Formula  Symmetry  Case  Functional  Remark  Result  expt.
vacancy-ordered double perovskite Cs2TeBr6  Fm-3m  Cl substituting for Br, 1 in 24  DSH  -  calculated widest gap near the Fermi level 3.692 eV; calculated gap between filled and empty levels 3.692 eV  undoped Cs2TeBr6 (Fm-3m): optical gap 1.9 eV (powder, absorption edge)
Zn₅SSe₂Te₂  I4̄m2  -  HSE06 hybrid DFT  -  energy of formation -0.8 eV/atom  -
AgMg₂Ca₃  P4/mmm  (110) slab, d_slab = 7.9 Å  DFT-LDA  -  density of states within about 0.2 eV of the Fermi level 0.704 states/eV per atom  -
V₃LiO₈  P2₁/m  Ge incorporated on the vanadium sublattice (5-fold site), 1/12 substitution  r²SCAN+D3(BJ)  -  net spin moment of the cell 1 μB; largest spin moment on one atom 0.791 μB  -
In₃AuCa₃Ge₂  P6̄2m  -  DFT (PBEsol)  -  density of states within about 0.2 eV of the Fermi level 0.210 states/eV per atom; shear modulus (Hill average) 40.76 GPa; Young's modulus (Hill average) 99.65 GPa; elastic constant C11 109.3 GPa; elastic constant C12 37.72 GPa; elastic constant C13 31.92 GPa  -
AlNiSc  P31m  Ge incorporated on the Al sublattice, 1/9 substitution  r2SCAN meta-GGA  -  density of states within about 0.4 eV of the Fermi level 0.625 states/eV per atom  -
Co₂BaN₂  I4/mcm  (101) slab, d_slab = 10.0 Å  r2SCAN meta-GGA  -  mean distance to the nearest neighbour 1.987 Å; distance between the film's outermost nuclei 8.269 Å; shortest distance between two atoms 1.664 Å  -
MgCd2Hg2S5  Imm2  neutral Hg vacancy (site 2 of 2), 30-atom cell, from the pure elements  r2SCAN meta-GGA  -  defect formation energy 3.1 eV  -
Ga₄V₂Zr  I4/mmm  (101) slab, d_slab = 12.0 Å  DFT-LDA  doubtful: it includes the strain energy of another functional's geometry  surface energy 1.9 J/m2  -
Pd₇YSi₂  I4/mmm  (100) slab, d_slab = 4.0 Å  HSE12  -  calculated band gap 0.0 eV  -
In₃Cu₂RhMg₃  P6̄2m  (101̄0) slab, d_slab = 6.6 Å  HISS  doubtful: it includes the strain energy of another functional's geometry  surface energy 0.9 J/m2  -
Hf7ZrSi2C4  Cm  -  PET-MAD-S 1.6 (machine-learned potential)  -  bulk modulus 166 GPa  -